| Compound | Symmetry | Case | Method | Remark | Computed direct gap Eg,dir [eV] | measured |
|---|---|---|---|---|---|---|
| SiC | P3m1 | +2.4% biaxial strain in the (10-10) plane, other dimensions held | PBEsol+D3(BJ) | - | 2.691 | unstrained SiC (3C, F-43m): smallest direct gap = 6.0 eV (298 K) |
| Ba2O6SnTi | #38 | uniaxially strained by +1.6% along [001] | AM05 | - | 2.559 | - |
| ScInGa2O6 | P3m1 | +1% biaxial strain in the (0001) plane, other dimensions held | PBEsol | - | 1.801 | - |
| BGaNP | #25 | in the unit cell of AlBNP | r²SCAN | doubtful: the gap is so narrow that the bands may be crossed or inverted | 0.041 | - |
| ZnSnS2 | P-6m2 | - | LDA | - | 0.563 | - |
| Al2InN3 | P-3m1 | - | HSEsol | - | 4.217 | - |
| Ba2NbO6Y | #225 | +1.5% equibiaxial strain in (110), other strain components zero | HSE06@PBE | - | 4.710 | unstrained Ba2NbO6Y (Fm-3m): band gap = 3.8 eV (powder, diffuse reflectance) |
| β-SnF2 | P212121 | - | HSE06@PBE | - | 4.835 | - |
| O4SiTi | #63 | - | AM05 | - | 1.830 | - |
| Cs5I6Rb | #10 | - | r²SCAN | - | 4.317 | - |
| AlGaIn2O6 | #187 | uniaxially strained by -1.5% along [11-20] | LDA | - | 2.386 | - |
| GeSi | #51 | - | rSCAN | - | 0.814 | - |
| Ge4SSe2Te | Pm | +1.12% shear strain between [100] and [010] | HSE06@PBE | - | 1.096 | - |
| Hf3TiO8 | P-4m2 | - | SCAN | - | 2.658 | - |
| CdGa2O4 | R3m | +3% shear strain between [1-100] and [0001] | PBEsol | - | 1.498 | unstrained CdGa2O4 (Fd-3m): band gap = 3.5 eV (powder, diffuse reflectance) |
| In3PAs2 | P3m1 | +3% biaxial strain in the (0001) plane | HSE06 | doubtful: the step to a band edge, which was taken from another method's bands, may not hold here | 0.202 | unstrained In3PAs2 (alloy, F-43m): band gap = 0.7 eV (0 K, transmission edge and photoluminescence) |
| N2ScY | #123 | - | rSCAN | - | 0.337 | - |
| GaB2N2P | P3m1 | at 5 GPa | HSE06@PBE | - | 2.373 | - |
| HfS3 | P21/m | +3% biaxial strain in the (001) plane | r²SCAN+rVV10 | - | 1.550 | HfS3 (monoclinic ZrSe3-type, P21/m): smallest direct gap = 2.3 eV (nanostructure, UV-vis-NIR absorption) |
| Ga2AlN3 | Cm | - | HSE06@PBE | - | 3.706 | Ga2AlN3 (alloy, P63mc): band gap = 4.09 eV (film, photoluminescence peak) |
| HfO4Zr | #65 | in the unit cell of ZrGeO4 | GW (G0W0 from PBE) | - | 5.726 | - |
| SrMgF4 | P4/mmm | - | HSE06 | - | 8.104 | - |
| GaInO4Zn | #160 | under uniaxial strain of -3% in the [11-20] direction, other dimensions fixed | PBE+D3(BJ) | - | 1.395 | unstrained GaInO4Zn (R-3m): band gap = 3.27 eV (powder, optical gap) |
| Cu2AlGaS4 | I-4 | -3% biaxial strain in the (001) plane | PBE0 | - | 3.211 | - |